[r2SCAN] MnFe2CoNi8 (P4/mmm, #123), V_Ni^{0} (site 1 of 3), 48-atom supercell, elemental reference states: ΔEf = 2.0 eV
[BLYP] ZrNiSi2 (Cmcm, #63), Cu_Ni, on 1 of 8 sublattice sites: electronic density of states near the Fermi level (within about 0.4 eV) = 0.281 states/eV per atom
[HSE12s] YSc2AlC (P4/mmm), neutral Y vacancy, 30-atom cell: electronic density of states near the Fermi level (within about 0.4 eV) = 0.379 states/eV per atom
[r2SCAN] MgZn2-type BaMg2, (10-10) face, film 5.7 angstroms in thickness: mean distance to the closest neighbouring atom = 3.278 angstrom, slab thickness between the outermost nuclei = 4.098 angstrom, minimum interatomic distance = 2.984 angstrom
[DD-r2SCANH] YBiO3 (C2/c, #15), Zn_Bi, on 1 of 8 sublattice sites: calculated largest gap near EF = 2.648 eV, calculated energy gap between occupied and unoccupied states = 2.400 eV, net spin magnetisation per cell = 1 μ_B, largest local spin magnetic moment μ_spin = 0.325 μ_B [observed: YBiO3 (defective fluorite-type cubic, Fm-3m): smallest direct gap 3.6 eV (film, spectroscopic ellipsometry and optical transmission)]
[PET-OMat-S (machine-learned potential)] IrPd3Ge2Si2 (Pm), Bi substituting for Ge (site 1 of 2), 1 in 8: energy of substitution = 1.5 eV
[r2SCAN+SOC] Zr4Ti2NbBi (Amm2): mean atomic volume = 21 Å³ per atom
[LDA] Ca2Pb3As3O12Br (P6_3/m, #176): effective mass of electrons = 0.98 m_e